Computed values

When tetragonal sodium aluminate (space group I4̄2d, no. 122) is calculated with the relaxation of a second structure type (r2SCAN+rVV10), the ΔE_g (DFT) for the transition to the α-NaFeO₂-type phase is 1.06 eV and the relative volume change on going to the α-NaFeO₂-type phase is -22.3 %.

When Y2Sc3P3 (space group C2/m) is calculated with r2SCAN+rVV10 (remark: the magnetic order is undecided), the total magnetic moment per atom is 0.0 Bohr magnetons per atom.

When RhRu2O6 (space group C2/m) (no spin) is calculated with DFT (r2SCAN), the volume is 10 Å3/atom.

We ran the RPA on formation and cohesion (on r2SCAN's orbitals) on Sr7Al6ZrO18 (space group R-3) (remark: from hcp Zr) and found that its energy of formation from the elements within the RPA is -3.33 eV atom⁻¹.

When hexagonal TaFeB (space group P6̄2m, no. 189) is calculated with DFT (r2SCAN), the B_0 is 263 GPa.

We ran RPBE on hexagonal calcium sulfate (space group P6̄, no. 174) (compare: structure) and found that its V_0 (RPBE) is 13.46 Å3/atom and its E_form (GGA-RPBE) is -1.499 eV atom⁻¹. Experiment gives CaSO4 (Cmcm) a volume of 12.72 Å³/atom (diffraction). Experiment gives CaSO4 (anhydrite, Cmcm) a formation enthalpy of -342.4 kcal/mol (298 K).

We ran r2SCAN+rVV10 on tetragonal titanium diphosphide (space group P4/nmm, no. 129) and found that its volume is 14 Å3/atom.

When hcp iron monohydride is calculated with DFT (r2SCAN), the theoretical density is 6.93 g/cc, the E_hull (compound itself excluded from the hull) is 73 meV/atom, the E_coh is 3.43 eV atom⁻¹ and the DOS at E_F is 0.39 per eV per atom.

When triclinic YCoTiI₇ (space group P1̄, no. 2) is calculated with r2SCAN+U+rVV10 (remark: the magnetic order is undecided), the maximum atomic magnetic moment μ_max is 2.62 Bohr magnetons, the net magnetization is 0.00 T and the energy change from FM to the most stable non-FM ordering is -5 meV per magnetic atom.

When hexagonal SrVO₃F (space group P6̄2c, no. 190) is calculated with DFT (r2SCAN), the total magnetic moment per atom is 0.0 Bohr magnetons per atom.

We ran DFT (r2SCAN) on orthorhombic Ti₂TaCN₂ (space group Immm, no. 71) and found that its B_0 is 300 GPa.

We ran DFT (r2SCAN) on rhombohedral Sr₉Ni₂Pd₁₉ (space group R3̄m, no. 166) (remark: the magnetic order is undecided) and found that its maximum atomic magnetic moment μ_max is 0.81 Bohr magnetons, its net magnetization is 0.04 T, its spin polarization ratio at the Fermi energy (absolute value) is 30 % and its energy change from FM to the most stable non-FM ordering is 1 meV per magnetic atom.

When monoclinic Sc₂WO₅ (space group C2/m, no. 12) is calculated with DFT (r2SCAN), the formation enthalpy is -3.1 eV atom⁻¹.

We ran DFT-PBEsol on rhombohedral Na₃Mg₃Zr₇NbN₁₄ (space group R3, no. 146) and found that its shear elastic modulus is 124 GPa and its elastic modulus is 300 GPa.

We ran r2SCAN+rVV10 on trigonal La₅Th₈PuAm (space group P3m1, no. 156) and found that its B_0 is 37 GPa.

When monoclinic Mo₂Si₂O₇ (space group C2/m, no. 12) (double counting: following, bands: r2scan, kelvin: 600) is calculated with r2SCAN+DMFT at 600 K, paramagnetic, the E_g (DMFT, paramagnetic) is 2.4 eV, the maximum single-axis long-lived local moment of the paramagnetic phase from DMFT is 2.84 Bohr magnetons and the max. local √⟨m_z²⟩ (DMFT) is 2.98 Bohr magnetons.